crystal; symmetry; case; theory; remark; result; measured
Ge₃Si₁₁; Cm; V(Ge)× defect (site 2 of 3), in the germanium-rich limit, using a cell of 56 atoms; r²SCAN; -; formation energy 3.8 eV; -
Al₃BAs₄; R3m; As(B)× defect, 32-atom supercell, referenced to the pure elements; rSCAN; doubtful: it includes the strain energy of another functional's geometry; formation energy -0.3 eV; -
TaPbSe₂; P6̄m2; -; r²SCAN; -; "a-axis lattice constant 3.469 Å; unit-cell edge length c 9.413 Å"; a = 3.45, c = 9.35 Å (alpha phase, hexagonal, X-ray diffraction)
Ge₂SiC; P3m1; (112̄0) facet, 3.5 Å thick film; DFT-LDA; doubtful: it includes the strain energy of another functional's geometry; E_surf 0.5 J/m^2; -
Ge₂SiN₄; R3m; V(Ge)× defect (6-fold site), 28-site supercell; GGA-PBEsol; -; "total spin magnetic moment of the cell 3.965 Bohr magnetons; largest atomic spin magnetic moment 0.469 Bohr magnetons"; -
Hf₂GeSi₃N₈; Cm; -; PET-MAD-S 1.6 (machine-learned potential); -; heat of formation -1.0 eV atom⁻¹; -
NbWMo₂; Cmmm; (010) facet, 6.7 Å thick film; GGA-PBE; -; work function φ 4.9 eV; -
beta-cobalt; -; (001) facet, 5.2 Å thick film; SevenNet-l3i5 (machine-learned potential); -; E_surf 2.6 J/m^2; Co (Fm-3m): mean surface energy 1.95 J/m² (solid-vapour, near melting point)
ordered InP₀.₆As₀.₄; R3m; (112̄0) facet, 4.3 Å thick film; GGA-PBE; -; "mean nearest-neighbour (NN) spacing 2.548 Å; separation of the film's two opposite outermost atomic planes 2.876 Å; shortest interatomic distance 2.509 Å"; -
RuCuAl₄; R3̄m; -; revPBE; doubtful: it includes the strain energy of another functional's geometry; heat of formation -0.3 eV atom⁻¹; -
HfTiO4; I-4m2; (100) surface, 5.9 Å film; HSE03; -; calculated lowest direct band-gap energy E_dir 4.024 eV; -
Fe₃Co; Pmma; (100) facet, 4.0 Å thick film; PET-OMat-S (machine-learned potential); -; E_surf 2.4 J/m^2; -